compound, space group, case, method, remark, n, double refraction, experimental value
NaI, Fm-3m, on the r2SCAN+rVV10 structure, "r²SCAN with spin-orbit coupling, by independent particles and with the shift to HSE06's gap, at long wavelengths", -, 1.85, 0.000, refractive index 1.775 (Tl-activated)
β-Ga₂O₃, "C2/m, #12", -, RPBE, "of the electrons alone, at long wavelengths", 2.06, 0.0340, refractive index 1.93
zinc-blende BP, -, -, HSE06+D3, "of the electrons alone, at long wavelengths", 2.89, 0.000, refractive index 3.25 (at 589 nm)
YVO₄, "I4₁/amd, #141", -, r²SCANh, "of the electrons alone, at long wavelengths", 1.95, 0.177, "refractive index 2.1 (tetragonal, single crystal, average index), size of the birefringence 0.2225 (single crystal, at 633 nm, 298 K)"
orthorhombic GdAlO₃, -, at the r2SCAN+D4 geometry, HSE06, "on the structure from r²SCAN+D4, of the electrons alone, at long wavelengths", 1.98, 0.0282, -
chalcopyrite CdSiAs₂, -, -, PBEsol, "of the electrons alone, at long wavelengths", 3.72, 0.0272, -
thenardite (Na₂SO₄), -, -, BLYP, "of the electrons alone, at long wavelengths", 1.49, 0.0150, "refractive index 1.484 (orthorhombic), size of the birefringence 0.015 (thenardite, single crystal, at 589 nm)"
montebrasite (LiAl(PO₄)(OH)), -, -, B3LYP, "of the electrons alone, at long wavelengths", 1.60, 0.0288, "refractive index 1.648 (at 589 nm, greatest principal value)"
tetragonal KN3, I4/mcm, on the r2SCAN structure, "r²SCAN with independent particles and r²SCAN's gap, at 589 nm", -, 1.85, 0.529, "size of the birefringence 0.14 (at 589 nm, approximate value)"
NiO, "Fm-3m, #225", -, LDA, "of the electrons alone, at long wavelengths", 6.16, 0.000, "refractive index 2.37 (at 671 nm), size of the birefringence 0.003 (at 590 nm, thin layer, single antiferromagnetic domain below Néel temperature, optic axis [111], approximate)"
corundum-type Mg₄Ta₂O₉, -, -, HSE06, "of the electrons alone, at long wavelengths", 1.86, 0.0198, -
Ca3ZrSi2O9, P21/c, -, PBEsol, "of the electrons alone, at long wavelengths", 1.83, 0.0285, "refractive index 1.652 (baghdadite, single crystal, at 589 nm, least principal value, natural, about 11% Ti on Zr site)"